Simulation summary

PET-OMat-S (machine-learned potential) predicts that Sr₂GaBiO₆ (No. 225) has a shear modulus (Hill average) of 69.62 GPa, a Young's modulus (Hill average) of 176.4 GPa, an elastic constant C11 of 222.6 GPa, an elastic constant C12 of 77.95 GPa, an elastic constant C44 of 67.87 GPa and a Poisson's ratio (Hill average) of 0.267.
Experiment gives Si (Fd-3m) a shear modulus of 65.97 GPa (298 K, quasi-isotropic), a Young's modulus of 160 GPa (298 K), a Poisson's ratio of 0.23 (polycrystal) and a longitudinal speed of sound of 9.2 km/s. Experiment gives Si (diamond, Fd-3m) a Knoop hardness of 1150 kgf/mm², or 11.28 GPa (300 K). DFT-PBE gives open-framework silicon (Si24) (No. 63) a shear modulus (Hill average) of 47.24 GPa, a Young's modulus (Hill average) of 117.7 GPa, a Poisson's ratio (Hill average) of 0.246, a Vickers hardness (empirical estimate) of 7.134 GPa and a longitudinal speed of sound in a polycrystal of 8.148 km/s.
Experimentally, Bi (R-3m) has a shear modulus of 12.7 GPa, a Young's modulus of 31.9 GPa (293 K), a C11 of 63.7 GPa (trigonal, single crystal, 298 K, adiabatic), a C12 of 24.42 GPa (295 K, quoted from Pace et al.), a C13 of 24.7 GPa (single crystal, 295 K) and a C33 of 38.2 GPa (single crystal, 298 K, adiabatic). DFT-PBE predicts that α-bismuth has a shear modulus (Hill average) of 11.52 GPa, a Young's modulus (Hill average) of 30.55 GPa, an elastic constant C11 of 66.09 GPa, an elastic constant C12 of 24.22 GPa, an elastic constant C13 of 19.54 GPa and an elastic constant C33 of 28.85 GPa.
SevenNet-0 (machine-learned potential) gives CdZn4O5 (R3m) a shear modulus (Hill average) of 30.55 GPa, a Young's modulus (Hill average) of 84.46 GPa, an elastic constant C11 of 170.9 GPa, an elastic constant C12 of 92.69 GPa, an elastic constant C13 of 86.53 GPa and an elastic constant C33 of 208.0 GPa.
DFT (LDA) predicts that SnSi₃ (No. 115) has a shear modulus (Hill average) of 47.74 GPa, a Young's modulus (Hill average) of 119.1 GPa, an elastic constant C11 of 148.9 GPa, an elastic constant C12 of 31.40 GPa, an elastic constant C13 of 54.65 GPa and an elastic constant C33 of 126.3 GPa.
DFT-r2SCAN gives LaLuO₃ (lanthanum lutetium oxide) (No. 156) (at the lattice parameters of LaScO₃) a shear modulus (Hill average) of 47.38 GPa, a Young's modulus (Hill average) of 130.2 GPa, an elastic constant C11 of 268.1 GPa, an elastic constant C12 of 191.3 GPa and an elastic constant C13 of 124.2 GPa.
Experiment gives GeTe (R3m) a shear modulus of 20 GPa (resonant ultrasound spectroscopy at room temperature). Experiment gives GeTe (rhombohedral, R3m) a Young's modulus of 58.5 GPa (ceramic, 300 K, derived from ultrasonic sound velocities). DFT-PBEsol predicts that beta-germanium telluride has a shear modulus (Hill average) of 46.44 GPa, a Young's modulus (Hill average) of 109.2 GPa, an elastic constant C11 of 174.7 GPa, an elastic constant C12 of -3.02 GPa and an elastic constant C44 of 29.14 GPa.
DFT-PBEsol predicts that NbAs (niobium arsenide) (No. 109) has a shear modulus (Hill average) of 94.79 GPa, a Young's modulus (Hill average) of 241.5 GPa, an elastic constant C11 of 293.6 GPa, an elastic constant C12 of 155.0 GPa, an elastic constant C13 of 120.8 GPa and an elastic constant C33 of 238.6 GPa.